First-principles data

As measured, Ge (Fd-3m) has a bulk modulus of 74 GPa (ultrasonic transit times to 6 GPa). Calculations on 4H-Ge with PET-OMat-S (machine-learned potential) yield a bulk modulus of 54 GPa. Measurements on Co0.5Pd0.5 (alloy, Fm-3m) find an ordered moment of 1.97 μB (for Co, magnetic diffuse neutron scattering). With vdW-DF-cx, we obtain for CoPd (C2/m) a N(E) within ~0.2 eV of E_F of 1.218 states/eV per atom, an avg. Fermi velocity v_F of 2.586 10⁵ m/s, a spin polarization around the Fermi energy of -79.12 % and a maximum site-projected spin moment of 1.877 μB. Calculations on TiInN2 (titanium indium nitride) (#12) (+0.5% uniaxial strain along [010]) with MACE-MPA-0 (machine-learned potential) yield an average volume per atom of 11.4 Å3/atom. With WC, we obtain for a 2D form of CoNiBr4 (cobalt nickel bromide) a maximum site-projected spin moment of 2.426 μB. Calculations on HfSiC2 (#156) with GW (G₀W₀@PBE) yield a calculated E_g of 1.28 eV. In the lab, Ga2S3 (Cc) at ambient pressure shows a band gap of 2.8 eV. With SCAN, we obtain for Ga2S3 (gallium sulfide) (#44) (at 4 GPa) a calculated E_g of 2.09 eV. With PBEsol, we obtain for Mg2SO (#123) (-0.5% biaxial strain in the (001) plane) (remark: without LO-TO splitting) a highest-frequency Γ mode without LO–TO splitting of 477 cm⁻¹. Calculations on Hf2Zr2C3N (#166) with PET-OMat-S (machine-learned potential) yield an average volume per atom of 12.6 Å3/atom. Calculations on wurtzite SnC (+0.75% biaxial strain in the (0001) plane) with PBE (remark: doubtful) yield a static dielectric constant of 14.5. Calculations on Cd2Hg2S3Te (#156) with PBE yield a bulk modulus of 45 GPa. Calculations on BiSbI6 (R3) with PBE+D3(BJ) (remark: doubtful) yield a directional harmonic mean hole mass ⟨1/m_h*⟩⁻¹ of 1.598 m_0. Calculations on Sr2NiMoO6 (Fm-3m) (+3% shear strain between [001] and [110]) with PBEsol yield a mean nearest-neighbor separation of 2.083 Å, a minimum first-shell distance around Ni of 1.997 Å and a first-shell Ni bond distance (max.) of 1.997 Å. Calculations on chalcopyrite CuAlS2 (+3% uniaxial strain along [100]) with MACE-MPA-0 (machine-learned potential) yield an E_strained − E_unstrained of 2.762 meV per atom and a uniaxial stress (tension positive) of 1.602 GPa. With CHGNet 0.3.0 (machine-learned potential), we obtain for GaAl2N3 (Cm) (+3.6% biaxial strain in the (001) plane, other dimensions held) an E_strained − E_unstrained of 33.26 meV per atom and an average in-plane normal stress (+ tensile, − compressive) of 12.79 GPa. With PBEsol, we obtain for YNi2Si2 (yttrium nickel silicide) (#139) (+2% uniaxial strain along [001]) a calculated E_g of 0.00 eV. Calculations on CrVSe4 (chromium vanadium selenide) (#74) (at 1 GPa) with PBE yield an average volume per atom of 20.5 Å3/atom.